According to GGA-PBE, SnSi5C4Ge2 (space group P3m1, No. 156) has a lattice parameter a of 3.397 Å, a unit cell dimension c of 17.48 Å, a density ρ of 4.303 g/cc, a mean distance to the closest neighbouring atom of 1.990 Å, a distance from tin to the closest atom in its first coordination shell of 2.130 Å and a distance from Sn to its farthest first-shell neighbor of 2.130 Å. According to GGA-PBEsol, AuIn (space group P4/mmm, No. 123) has a lattice parameter a of 3.715 Å, a unit cell dimension c of 2.898 Å, a density ρ of 12.95 g/cc, a mean distance to the closest neighbouring atom of 2.898 Å and a smallest separation between any gold atom and another atom of 2.898 Å. According to GGA-PBEsol, CuInW2O8 (space group C2/c, No. 15) (-2.4% (100) biaxial strain) has a lattice parameter a of 9.789 Å, a b-axis lattice constant of 11.36 Å, a unit cell dimension c of 4.860 Å, a density ρ of 8.291 g/cc, a mean distance to the closest neighbouring atom of 1.893 Å and a distance from indium to the closest atom in its first coordination shell of 2.113 Å. Measurements on CuInW2O8 (C2/c) find a = 9.658, b = 11.65, c = 4.986 Å (X-ray diffraction, on the paper's own axes). At the GGA-PBEsol level, Sb (space group Pm-3m) (at 1.5 GPa) shows a lattice parameter a of 3.039 Å, a density ρ of 7.201 g/cc, a mean distance to the closest neighbouring atom of 3.039 Å, a distance from antimony to the closest atom in its first coordination shell of 3.039 Å, a distance from Sb to its farthest first-shell neighbor of 3.039 Å and a relative change in volume ΔV/V_0 of -2.334 %. In experiments on Sb (Pm-3m) at ambient pressure, a = 3.16 Å (diffraction). In experiments on Sb (grey, R-3m) at ambient pressure, the density is 6.69 g/cm³. At the GGA-PBEsol level, PtIn2 (space group Fm-3m) (at 4 GPa) shows a lattice parameter a of 6.303 Å, a density ρ of 11.27 g/cc, a mean distance to the closest neighbouring atom of 2.729 Å, a distance from indium to the closest atom in its first coordination shell of 2.729 Å, a distance from In to its farthest first-shell neighbor of 2.729 Å and a relative change in volume ΔV/V_0 of -3.288 %. Measurements on PtIn2 (Fm-3m) at ambient pressure find a = 6.37 Å (polycrystal, Guinier powder XRD). Measurements on PtIn2 (damiaoite, Fm-3m) at ambient pressure find a density of 10.94 g/cm³ (given as specific gravity). At the r2SCAN meta-GGA level, LaYAl2O6 (space group I-42m) (-0.5% biaxial strain in the (001) plane) shows a lattice parameter a of 5.246 Å, a unit cell dimension c of 7.577 Å, a density ρ of 6.017 g/cc, a mean distance to the closest neighbouring atom of 1.996 Å, a distance from aluminum to the closest atom in its first coordination shell of 1.890 Å and a distance from Al to its farthest first-shell neighbor of 1.894 Å. At the r2SCAN meta-GGA level, HfV4C3 (space group P6_3/mmc, No. 194) shows a lattice parameter a of 2.942 Å, a unit cell dimension c of 23.86 Å, a density ρ of 7.768 g/cc, a mean distance to the closest neighbouring atom of 2.152 Å, a distance from carbon to the closest atom in its first coordination shell of 2.001 Å and a distance from C to its farthest first-shell neighbor of 2.095 Å. According to DFT-LDA, TiPdNi2Si4 (space group Pm, No. 6) (-3% (001) biaxial strain) has a lattice parameter a of 5.470 Å, a b-axis lattice constant of 2.865 Å, a unit cell dimension c of 6.555 Å, a density ρ of 6.208 g/cc, a mean distance to the closest neighbouring atom of 2.344 Å and a distance from titanium to the closest atom in its first coordination shell of 2.483 Å. According to rev-vdW-DF2, MnNiP2S6 (space group C2, No. 5) (+2.4% (001) biaxial strain) has a lattice parameter a of 6.024 Å, a b-axis lattice constant of 10.45 Å, a unit cell dimension c of 6.564 Å, a density ρ of 3.103 g/cc, a mean distance to the closest neighbouring atom of 2.153 Å and a distance from sulfur to the closest atom in its first coordination shell of 2.060 Å. At the rVV10 level, AuSb2GaTe5 (space group P3m1, No. 156) shows a lattice parameter a of 4.333 Å, a unit cell dimension c of 16.76 Å, a density ρ of 6.996 g/cc and a mean distance to the closest neighbouring atom of 3.015 Å. According to PBE+D3(BJ), Mo4Se5Te3 (space group Pm) has a lattice parameter a of 5.808 Å, a b-axis lattice constant of 3.360 Å, a unit cell dimension c of 13.23 Å, a density ρ of 7.472 g/cc, a mean distance to the closest neighbouring atom of 2.574 Å and a cell angle beta (conventional cell) of 90.80 deg. At the PBE+U level, NaCaFeF6 (space group P-31c, No. 163) shows a lattice parameter a of 5.516 Å and a unit cell dimension c of 9.642 Å. At the GGA-PBE level, RbCaCo4P4 (space group P4/mmm, No. 123) shows a lattice parameter a of 3.704 Å and a unit cell dimension c of 12.47 Å. According to r2SCAN meta-GGA, Sc2InN3 (space group P-3m1) has a lattice parameter a of 3.232 Å, a unit cell dimension c of 7.820 Å, a density ρ of 5.791 g/cc, a mean distance to the closest neighbouring atom of 2.260 Å, a distance from scandium to the closest atom in its first coordination shell of 2.244 Å and a distance from Sc to its farthest first-shell neighbor of 2.272 Å. At the GGA-PBEsol level, Ti2AlS4 (space group Fd-3m, No. 227) (9 GPa) shows a lattice parameter a of 9.757 Å, a density ρ of 3.589 g/cc, a mean distance to the closest neighbouring atom of 2.244 Å and an average S-site bond length (first coordination sphere) of 2.182 Å. At the GGA-PBEsol level, Sn3Si4C5Ge2 (space group Cm, No. 8) shows a lattice parameter a of 13.25 Å, a b-axis lattice constant of 3.167 Å, a unit cell dimension c of 10.06 Å, a density ρ of 5.303 g/cc, a mean distance to the closest neighbouring atom of 2.037 Å and a cell angle beta (conventional cell) of 91.96 deg. At the rev-vdW-DF2 level, SnMoS2Se2 (space group Cm, No. 8) shows a lattice parameter a of 12.10 Å, a b-axis lattice constant of 3.348 Å, a unit cell dimension c of 6.575 Å, a density ρ of 5.561 g/cc, a mean distance to the closest neighbouring atom of 2.507 Å and a cell angle beta (conventional cell) of 101.7 deg. At the GGA-PBE level, WTi3Si4 (space group Pmm2, No. 25) (+0.5% (001) biaxial strain) shows a lattice parameter a of 3.026 Å, a b-axis lattice constant of 8.197 Å, a unit cell dimension c of 4.837 Å, a density ρ of 6.088 g/cc, a mean distance to the closest neighbouring atom of 2.635 Å and a distance from titanium to the closest atom in its first coordination shell of 2.627 Å. According to GGA-PBE, SmCoCu4Cd (space group R-3m, No. 166) has a lattice parameter a of 5.009 Å and a unit cell dimension c of 30.40 Å. At the GGA-PBEsol level, ordered In0.5Ga1.5O3 (space group R3, No. 146) (-1.5% axial strain in the [0001] direction) shows a lattice parameter a of 5.154 Å, a unit cell dimension c of 13.49 Å, a density ρ of 6.740 g/cc, a mean distance to the closest neighbouring atom of 1.953 Å, a distance from oxygen to the closest atom in its first coordination shell of 1.927 Å and a distance from O to its farthest first-shell neighbor of 2.265 Å. According to GGA-PBE, In3PAsBi (space group Pm) (+0.8% biaxial strain in the (001) plane) has a lattice parameter a of 7.839 Å, a b-axis lattice constant of 4.490 Å, a unit cell dimension c of 10.95 Å, a density ρ of 5.683 g/cc, a mean distance to the closest neighbouring atom of 2.690 Å and a distance from bismuth to the closest atom in its first coordination shell of 2.885 Å. According to GGA-PBEsol, PtNi3Si4 (space group R3, No. 146) (-4.5% (0001) biaxial strain) has a lattice parameter a of 6.209 Å, a unit cell dimension c of 8.441 Å, a density ρ of 8.546 g/cc, a mean distance to the closest neighbouring atom of 2.365 Å, a distance from platinum to the closest atom in its first coordination shell of 2.416 Å and a strain perpendicular to the (0001) plane of 6.612 %. At the GGA-PBEsol level, NiCu2Zn (space group P4/mmm) (+0.8% biaxial strain in the (001) plane) shows a lattice parameter a of 3.569 Å, a unit cell dimension c of 3.612 Å, a density ρ of 9.063 g/cc, a mean distance to the closest neighbouring atom of 2.524 Å, a distance from nickel to the closest atom in its first coordination shell of 2.524 Å and a distance from Ni to its farthest first-shell neighbor of 2.539 Å. When unstrained NiCu2Zn (P4/mmm) is measured, a = 3.635, c = 3.635 Å. According to r2SCAN meta-GGA, ordered Ta0.4Nb0.6N (space group C2/m, No. 12) (16 GPa) has a lattice parameter a of 10.28 Å, a b-axis lattice constant of 3.025 Å, a unit cell dimension c of 7.544 Å, a density ρ of 11.47 g/cc, a mean distance to the closest neighbouring atom of 2.128 Å and a distance from nitrogen to the closest atom in its first coordination shell of 2.055 Å.